First-principles data

4H-silicon carbide, -1% biaxial strain in the (0001) plane / HSE06@PBE / computed bandgap energy: 3.1 eV [experiment: unstrained SiC (4H, P63mc): band gap = 3.26 eV (300 K)]
TaNbCN [P3m1], -1.2% uniaxial strain along [0001] / PBEsol / atomic volume: 11 Å3/atom
CoNi₃Ge₂Si₂ [Pm] / MS2 / atomic volume: 12 Å3/atom
CrMnO₄ [Cmmm], -1.5% uniaxial strain along [100] / PET-OMat-S (machine-learned potential) / atomic volume: 10 Å3/atom [experiment: unstrained CrMnO4 (Cmcm): volume = 12.84 Å³/atom (298 K, diffraction)]
zinc-blende AlAs [F-43m], +4.5% uniaxial strain along [001] / PBE / crystal density: 3.529 g/cm^3 / nearest-neighbor distance averaged over all atoms: 2.499 Å / minimum first-shell distance around Al: 2.499 Å / maximum first-shell bond length around aluminum: 2.499 Å / mean ε_trans: -1.328 % [experiment: unstrained AlAs (cubic, F-43m): density = 3.76 g/cm³ (300 K)]
In₂GaSe₂S, two-dimensional structure / LAK (remark: doubtful) / ionisation energy: 6.4 eV
theta-tantalum nitride, +3% biaxial strain in the (0001) plane, other dimensions held / SevenNet-0 (machine-learned potential) / total energy per atom referenced to zero strain: 41.31 meV per atom / average in-plane stress (tensile positive): 19.25 GPa
Li2FeTe2 [P-4m2], +0.5% biaxial strain in the (001) plane / PBE (remark: not the ground state) / unit-cell parameter a: 4.432 Å / lattice parameter c: 6.627 Å / crystal density: 4.146 g/cm^3 / nearest-neighbor distance averaged over all atoms: 2.734 Å / minimum first-shell distance around Li: 2.711 Å / maximum first-shell bond length around lithium: 2.825 Å